DFT results

In₂SrAs₂ (No. 194) / the study of doping limits (r2SCAN+rVV10, against HSE06's band edges) / p-type doping limit above the valence-band top -1.14 eV / n-type doping limit below the conduction-band bottom -0.54 eV
Zr₂ThO₆ (No. 162) / HSE06 / computed band gap 5.7 eV
Ir2HfIn (Fm-3m), (110) surface / PBEsol / surface energy 1.4 J/m2
Al₂PbSe₂S₂ (No. 66) / HSEsol / energy of formation -1.0 eV/atom
In₂Ir₂Sc₃Dy₅ (No. 216) / PBEsol / mean energy of a set of vacancies 1.95 eV
RhAcSi₃(10-2) slab (No. 12) / r2SCAN / surface energy 1.1 J/m2
Co₄WZr (No. 216) / r2SCAN / bulk modulus 208 GPa
Sm2YAu3Sb4 (I-42d), (110) surface / the study of adsorption in HSE06+D4 (starting from r2SCAN's structures) / adsorption energy of CO by HSE06+D4 -0.82 eV
Y16CuGa15O48 (P-1) / r2SCANh / energy of formation -3.0 eV/atom
Ti₄KSiO₂Te₂ (No. 123) / r2SCAN / shear modulus 31 GPa / Young's modulus 81 GPa
ScLiSiO₄ (No. 62), start: r²SCAN / GW (G0W0 from r2SCAN) / computed band gap 8.1 eV
nordenskiöldine (CaSnB₂O₆) / r2SCAN / shear modulus 64 GPa / Young's modulus 165 GPa
Cu₁₀Li₁₂Te₁₁ (No. 1) / r2SCAN+rVV10 / bulk modulus 56 GPa
SnHgK₂S₄(110) slab (No. 121) / r2SCAN+rVV10 / surface energy 0.3 J/m2
YNi4As2 (P42/mnm) / r2SCAN / net moment 0.0 μB/atom
calcium monoaluminate (No. 63) / r2SCAN / volume 9 Å³/atom; vs observed: CaAl2O4 (P21/c): volume = 12.73 Å³/atom (diffraction)